Simulation summary

WC predicts that NiAs-type chromium monotelluride (P6<sub>3</sub>/mmc, hexagonal) (ε = +2% along [11-20], all other strain components zero) has a magnetic moment per atom of 1.98 μ_B/atom. As measured, unstrained CrTe (P63/mmc) has a saturation moment per atom of 1.25 μB.

SevenNet-l3i5 (machine-learned potential) predicts that PtTiN<sub>2</sub> (R-3m, rhombohedral) (remark: doubtful: it relaxed to a cell whose proportions differ from the given one's by over 8%) has a c<sub>11</sub> of 378.6 GPa, a c<sub>12</sub> of 272.1 GPa, a c<sub>13</sub> of 284.7 GPa, a c<sub>33</sub> of 510.3 GPa and a c<sub>44</sub> of -301.8 GPa.

SevenNet-l3i5 (machine-learned potential) predicts that Sr<sub>2</sub>TiRuO<sub>6</sub> (P4/mmm, tetragonal) (uniaxial strain ∥ [100]: +1.5%) has a total energy per atom referenced to zero strain of 1.682 meV/atom and an axial stress under uniaxial loading (tensile positive) of 2.902 GPa.

LAK predicts that MgCd<sub>2</sub>S<sub>3</sub> (P6<sub>3</sub>mc, hexagonal) ((10-10) biaxial strain, ε = +2%) has a calculated band gap of 2.30 eV.

PET-OMat-S+D3(BJ) (machine-learned potential) gives Zn<sub>2</sub>SSe (P3m1, trigonal) an E<sub>form</sub> of -0.75 eV/atom.

GGA-PBE predicts that ScNbGe<sub>2</sub> (Pmn2<sub>1</sub>, orthorhombic) has a first-shell Sc bond distance (max.) of 3.074 Å.

AM05 gives tantalum nitride (P6<sub>3</sub>/mmc, hexagonal) ((0001) biaxial strain, ε = -1.5%) an atomic volume of 10.3 Å^3/atom. When unstrained TaN (P63/mmc) is measured, the volume is 9.89 Å³/atom (diffraction).

WC predicts that MnGeS<sub>2</sub> (C2/m, monoclinic) ((001) biaxial strain, ε = -1.5%) has a largest on-site spin moment of 4.107 μB.

r2SCAN meta-GGA predicts that semi-Heusler copper manganese antimonide (in the unit cell of MnPtSb) has a magnetic moment per atom of 1.60 μ_B/atom.

GGA-PBEsol predicts that Na<sub>3</sub>ScAs<sub>2</sub> (Cmmm, orthorhombic) (under an applied pressure of 2 GPa) has a first-shell Na bond distance (max.) of 2.870 Å and a ΔV/V<sub>0</sub> of -6.380 %.

GGA-PBEsol gives Sn3Ge3N8 (Imm2) a directional harmonic mean hole mass ⟨1/m<sub>h</sub>*⟩⁻¹ of 0.749 m₀, a Voigt–Reuss–Hill shear modulus of 116.0 GPa, an isotropic Young's modulus in the Voigt–Reuss–Hill (VRH) scheme of 290.6 GPa, a ν<sub>H</sub> of 0.252 and an empirically estimated Vickers hardness of 17.52 GPa.

HSE06@PBE predicts that Ag<sub>2</sub>TaNbO<sub>6</sub> (R3, rhombohedral) (+2% biaxial strain parallel to (0001), zero out-of-plane strain) has a calculated lowest direct bandgap of 3.797 eV.

rVV10 gives a freestanding sheet of SnPtSe<sub>4</sub> a conduction band minimum below the vacuum level of 4.72 eV.

PET-MAD-S 1.6+D3(BJ) (machine-learned potential) predicts that LuAl3O6 (R3) (+1.6% uniaxial strain along [1-100], other dimensions held) has a total energy per atom referenced to zero strain of 2.941 meV/atom and an axial stress under uniaxial loading (tensile positive) of 6.182 GPa.

MS2 predicts that TaVN<sub>2</sub> (P-6m2, hexagonal) (remark: doubtful) has an electronic density of states near the Fermi level (within about 0.2 eV) of 0.063 states/eV per atom.

MACE-MPA-0 (machine-learned potential) predicts that a freestanding sheet of GeBi<sub>2</sub>Te<sub>4</sub> (ε<sub>biax</sub> = +1.6% in plane) (remark: without LO-TO splitting) has a top zone-centre optical mode of 183 cm-1.

r2SCAN meta-GGA gives a freestanding sheet of titanium dibromide (in the unit cell of ZrBr<sub>2</sub>) (remark: doubtful: the gap is so narrow that the bands may be inverted) an electron effective mass m* of 2.67 m₀.

GGA-PBEsol predicts that CoNiSi<sub>2</sub> (Pmn2<sub>1</sub>, orthorhombic) ((100) biaxial strain, ε = -1.5%) has an electronic density of states near the Fermi level (within about 0.2 eV) of 0.307 states/eV per atom, a total energy per atom referenced to zero strain of 1.809 meV/atom and a mean biaxial stress (tension positive) of -1.399 GPa.

GGA-PBE gives ScBN<sub>2</sub> (C2/m, monoclinic) (+2.4% biaxial strain parallel to (001), zero out-of-plane strain) a mean nearest-neighbour distance of 1.681 Å, a shortest N–X distance (X in the first shell) of 1.433 Å and a first-shell N bond distance (max.) of 1.596 Å.

GGA-PBEsol predicts that Ru<sub>4</sub>GeSi<sub>3</sub> (R3, rhombohedral) ((0001) biaxial strain, ε = +1%) has an out-of-plane strain normal to (0001) of -0.648 %.

EAM (force field) gives iron (Fm-3m, cubic) an atomic volume of 11.7 Å^3/atom. Experimentally, Fe (Im-3m) has a volume of 11.64 Å³/atom (10 K, diffraction).

AM05 gives GeSi2O6 (C2) (+1.5% shear strain between [010] and [100]) (remark: doubtful: it includes the strain energy of another functional's geometry) a total energy per atom referenced to zero strain of 0.246 meV/atom.

revPBE predicts that MoTa<sub>2</sub>VO<sub>8</sub> (Cm, monoclinic) ((001) biaxial strain, ε = -1%) has a magnetic moment per atom of 0.25 μ_B/atom.

GGA-PBE predicts that calcium nitride fluoride (P-3m1, trigonal) has an atomic volume of 16.1 Å^3/atom.

AM05 gives half-Heusler NiTiSb (in the unit cell of NiMnSb) a magnetic moment per atom of 0.00 μ_B/atom.

GGA-PBEsol gives AlB<sub>4</sub>N<sub>5</sub> (R3m, rhombohedral) an a-axis length of 2.665 Å, a lattice parameter c of 32.90 Å, a mass per unit volume of 3.454 g cm⁻³ and a mean nearest-neighbour distance of 1.569 Å.

r2SCAN+rVV10 gives AgSb2GaSe5 (P3m1) an electronic density of states near the Fermi level (within about 0.2 eV) of 0.212 states/eV per atom.

GGA-PBEsol predicts that C<sub>3</sub>Si<sub>5</sub> (Amm2, orthorhombic) has a mass per unit volume of 2.996 g cm⁻³, a mean nearest-neighbour distance of 1.827 Å, an a-axis length of 2.828 Å, a b of 7.001 Å, a lattice parameter c of 9.880 Å and an average first-shell bond length around the C site of 1.793 Å.

PBE+D3(BJ) gives cubic RbPbBr3 (Pm-3m) an E<sub>form</sub> of -1.44 eV/atom.

GGA-PBEsol predicts that MoRuSi (F-43m, cubic) has a frequency of the lowest Γ-point optical mode (negative values denote imaginary frequencies) of 231.1 cm-1.

DFT-LDA predicts that β-cobalt aluminide ((001) biaxial strain, ε = +1%) has an electronic density of states near the Fermi level (within about 0.2 eV) of 0.415 states/eV per atom, an average band velocity magnitude at E<sub>F</sub> of 3.290 10⁵ m/s, a total energy per atom referenced to zero strain of 2.572 meV/atom and a mean biaxial stress (tension positive) of 3.653 GPa.

optB88-vdW gives YAgO<sub>2</sub> (P6<sub>3</sub>/mmc, hexagonal) (+3.6% biaxial strain parallel to (0001), zero out-of-plane strain) a total energy per atom referenced to zero strain of 28.41 meV/atom and a mean biaxial stress (tension positive) of 7.048 GPa.